DFT results

rhombohedral CoPd2PtTe6 (R-3), at p = 1 GPa by r2SCAN meta-GGA => cell volume per atom 22.9 Å3/atom
Ag2ZnSnS4 (I-42m) by r2SCAN meta-GGA => cell volume per atom 22.9 Å3/atom
cubic CuInSn (F-43m), +2% strain applied along the [100] axis by GGA-PBEsol => cell volume per atom 21.1 Å3/atom
C6H5I2N (P212121), +1% biaxial strain in the (010) plane by CHGNet 0.3.0+D3(BJ) (machine-learned potential) (remark: doubtful: it relaxed to a cell whose proportions differ from the given one's by over 8%) => cell volume per atom 14.3 Å3/atom [observed: unstrained C6H5I2N (P212121): volume 14.58 Å³/atom (200 K, diffraction)]
orthorhombic NaKSe (Cmme) by MACE-MPA-0 (machine-learned potential) => cell volume per atom 35.3 Å3/atom [observed: NaKSe (Pnma): volume 28.00 Å³/atom (diffraction)]
orthorhombic MgHg3STe3 (Amm2) by N12 => cell volume per atom 32.3 Å3/atom
monoclinic In2PAs (Pm), (100) biaxial strain, ε = +1% by GFN1-xTB (tight binding) => cell volume per atom 27.5 Å3/atom
C10H12N2O8S2 (P-1) by r2SCAN+D3(BJ) => cell volume per atom 10.1 Å3/atom [observed: volume 10.53 Å³/atom (diffraction)]
hexagonal TaZn3 (P-6m2) by HSE06 hybrid DFT => cell volume per atom 16.0 Å3/atom
tetragonal Mn2PtNiN (P4/mmm), at p = 10 GPa by HSE06 hybrid DFT => cell volume per atom 11.7 Å3/atom
monoclinic Mn2CoS2O4 (Cm), -0.8% strain applied along the [010] axis by rVV10 => cell volume per atom 13.1 Å3/atom
monoclinic Pt4CuAl3 (P2/m) by GGA-PBEsol => cell volume per atom 14.0 Å3/atom